Q: What does DFT (PBE) give for MnAu2 (I4/mmm) (remark: doubtful)?
A: The mean Fermi velocity is 7.847 10⁵ m/s.

Task: estimate the DFT (r2SCAN) result for AgIn (C2/m, No. 12).
Answer: shortest distance from Ag to its first shell of neighbours 2.864 Å and longest distance from Ag to its first shell of neighbours 3.561 Å

Task: estimate the PBE+U result for CoO6Pb2V (C2/m, No. 12).
Answer: volume 12.2 Å³ per atom

Task: estimate the r2SCAN+rVV10 result for Ni2S3Sb2Se3 (R3, No. 146).
Answer: density 5.345 g/cm³, mean distance to the nearest neighbour 2.434 Å, lattice constant a 6.201 Å, lattice constant c 19.43 Å and mean distance from the Sb site to its 4 nearest neighbours 2.710 Å

Task: estimate the rev-vdW-DF2 result for Cl4Hf (P2/c, No. 13).
Answer: lowest optical phonon at the zone centre (negative if imaginary) 38.39 cm⁻¹

Q: What does PET-OMAD-S (machine-learned potential) give for ordered Hf0.5Ti0.5Ge (Amm2, No. 38) (+1% biaxial strain in the (001) plane)?
A: The volume is 17.1 Å³ per atom.

Task: estimate the GFN1-xTB (tight binding) result for ordered Ga0.875Al0.125P (P-4m2, No. 115) (+2.4% biaxial strain in the (001) plane, other dimensions held).
Answer: energy relative to the unstrained cell 11.82 meV/atom and mean in-plane stress, positive in tension 3.348 GPa

Q: What does PBE+D3(BJ) give for GaInSeTe (P-3m1, No. 164) (+2% biaxial strain in the (0001) plane, other dimensions held)?
A: The lowest optical phonon at the zone centre (negative if imaginary) is 15.47 cm⁻¹.

Q: What does DFT (PBE) give for Fe3Sn (Fm-3m, No. 225)?
A: The mean distance to the nearest neighbour is 2.606 Å, the lattice constant a is 6.017 Å and the mean distance from the Sn site to its 8 nearest neighbours is 2.606 Å.

Q: What does SevenNet-l3i5 (machine-learned potential) give for Co2Ni2Si7W (R3m, No. 160)?
A: The volume is 13.4 Å³ per atom.

Task: estimate the GFN1-xTB (tight binding) result for ordered Sn0.5Ge0.5 (R3m, No. 160) (+1.5% biaxial strain in the (0001) plane).
Answer: volume 28.9 Å³ per atom

Task: estimate the SevenNet-0 (machine-learned potential) result for fct FePt (+0.5% biaxial strain in the (001) plane) (remark: without LO-TO splitting).
Answer: highest zone-center phonon frequency 141 cm⁻¹

Q: What does PET-OMAD-S+D3(BJ) (machine-learned potential) give for zinc-blende InP (+1% biaxial strain in the (001) plane) (remark: without LO-TO splitting)?
A: The highest zone-center phonon frequency is 305 cm⁻¹.
When unstrained InP (zinc blende, F-43m) is measured, the highest zone-centre phonon is 305 cm⁻¹ (single crystal, 300 K, Raman scattering).

Q: What does DFT (PBE) give for Ti5Mn4Bi4 (R3m)?
A: The lattice constant a is 4.468 Å and the lattice constant c is 43.32 Å.

Task: estimate the GLLB-SC result for Ca2FSb (R-3m, No. 166).
Answer: mean electron effective mass 0.49 electron masses

Task: estimate the DFT (PBE) result for NiAg (R-3m) (remark: doubtful).
Answer: density of states within about 0.2 eV of the Fermi level 0.971 states/eV per atom and spin polarisation near the Fermi level -43.00 %